compound  symmetry  case  functional  calculated band gap [eV]  lab value
MgZnF4  I41md  -  PBEsol+D3(BJ)  4.6  -
Ge$_{5}$Si  P3m1  (11-20) slab, H-passivated thin film, t = 6.1 Å  DFT-LDA  1.2  -
Ta$_{3}$SeS$_{5}$  -  2D sheet  GGA-PBEsol  0.0  -
Mg$_{2}$AsI  R3m  -  HSE06@PBE  1.5  -
Mo2Fe  Fmmm  (001) surface, 19.3 Å film  GGA-PBE  0.0  -
KO$_{3}$Br  R3m  (11-20) slab, 12.1 Å thick film  HSE06@PBE  5.7  -
AgTlSe  Pnma  -  HSE06@PBE  1.1  -
Bi$_{2}$Sb$_{4}$Se$_{3}$Te$_{6}$  C2/m  2D sheet, 1-layer slab  HSE06@PBE  1.1  -
CsK3Cl2I2  I4/mmm  -  GGA-PBEsol  4.2  -
fluorite CdF2  Fm-3m  -  GGA-PBE  2.9  band gap 8.0 eV (cubic fluorite)
GeBi2Se4  R3m  -  HSE03  0.4  -
Na2Be2O3  P21/c  (001) surface, 9.8 Å film  GGA-PBEsol  3.1  -
3R-molybdenum(IV) sulfide  -  2D sheet, thickness of 2 layers  r2SCAN+D3(BJ)-ATM  1.3  -
gallium(III) antimonide (GaSb)  -  (10-10)-oriented film, approx. thickness 8 Å, P instead of the outermost Sb  GGA-PBEsol  0.6  -
epsilon-gallium monotelluride  -  2D sheet, thickness of 3 layers  HSE06@PBE  1.1  GaTe (C2/m): band gap 1.67 eV (nanostructure, 4 layers, room-temperature photoluminescence peak)
BaPbLaPO$_{6}$  F-43m  -  HSE06@PBE  4.5  -